Simulation summary

Formula	Space group	Case	measured	Theory	Remark	Formation energy per atom [eV atom⁻¹]
Ga$_{2}$La	P6/mmm	-	formation enthalpy = -208 kJ/mol (give or take 0.025, by direct synthesis calorimetry)	MACE-MPA-0 (machine-learned potential)	-	-0.7
GeSiS$_{2}$Se$_{2}$	P1	P1-type order, 58% pairs of dissimilar atoms	-	PET-OMAD-S (machine-learned potential)	-	-0.4
Zn$_{3}$SeTe$_{2}$	P3m1	-	-	r²SCAN	-	-0.6
4H-ZnS	P63mc	started as P63mc (form 2)	ZnS (sphalerite, F-43m): formation enthalpy = -206 kJ/mol (298 K)	rVV10	doubtful: it includes the strain energy of another functional's geometry	-0.9
MnHoTmB$_{2}$	Pnma	-	-	GGA-PBE	-	-0.1
GeBiSbSe$_{4}$	I$\bar{4}$m2	-	-	LDA	-	-0.2
Mg$_{4}$Se$_{3}$Te	P3m1	-	-	GGA-PBE	doubtful: it includes the strain energy of another functional's geometry	-1.1
Mn$_{2}$BiSbO$_{6}$	R3	FM ordering	-	SCAN	doubtful: it includes the strain energy of another functional's geometry	-1.7